Calculated properties

Q: What does PBEsol give for GaScO3 (R-3)?
A: The lattice parameter along the a axis is 5.165 angstrom, the c-axis lattice parameter is 13.82 angstrom, the volumetric mass density is 5.076 g/cm^3, the ⟨dNN⟩ is 1.969 angstrom, the shortest Ga–neighbor distance in the first coordination shell is 1.951 angstrom and the longest Ga–X distance (X = first-shell neighbor) is 2.083 angstrom.

Task: estimate the PBEsol result for BaPbHf2O6 (Amm2).
Answer: hole effective mass (harmonic mean over directions) 0.776 mₑ

Q: What does PBEsol give for InGaZnO4 (R3m) (+2.4% biaxial strain in the (0001) plane, other dimensions held) (remark: without LO-TO splitting)?
A: The ω_max(Γ) is 591 1/cm.

Task: estimate the HSE06@PBE result for Al₂SeS (P3m1, No. 156) (+4.5% biaxial strain in the (0001) plane, other dimensions held).
Answer: theoretical Eg (direct) 2.287 eV

Task: estimate the PBE result for an atomically thin sheet of WMoO₆ (+2.4% biaxial strain in its plane).
Answer: strain energy Es 17.18 meV/atom and mean in-plane 2D stress (positive = tensile) 6.502 N/m

Task: estimate the LDA result for Al4SbAs3 (Amm2) (remark: doubtful).
Answer: electron effective mass m* 0.17 mₑ

Task: estimate the PBE result for TiRuP (P-62m) (at 2 GPa).
Answer: theoretical energy gap 0.00 eV
As measured, TiRuP (P-62m) at ambient pressure has a band gap of 0 eV (a metal, no gap).

Task: estimate the PBEsol result for HfTiWN₃ (P3m1, No. 156).
Answer: electronic DOS in a window of about ±0.2 eV centered on the Fermi energy 0.478 states/eV per atom

Task: estimate the AM05 result for LiAl5S8 (F-43m).
Answer: average volume per atom 18.0 Å³ per atom

Task: estimate the PBEsol result for an atomically thin sheet of SnSe.
Answer: lattice parameter along the a axis 4.225 angstrom, b lattice parameter 4.227 angstrom, ⟨dNN⟩ 2.691 angstrom and thickness d from the bottommost to the topmost atom 2.706 angstrom

Task: estimate the PET-OMat-S (machine-learned potential) result for Pb2MgSeTe2 (P-3m1) (on the lattice of Pb2CdSeTe2).
Answer: Voigt–Reuss–Hill shear modulus 19.93 GPa, Young's modulus (Voigt–Reuss–Hill average) 51.19 GPa, c11 63.03 GPa, c12 25.94 GPa, c13 29.71 GPa and c33 58.69 GPa

Q: What does r2SCAN give for Ta₂MoN₃ (P3, No. 143)?
A: The theoretical energy gap is 0.00 eV.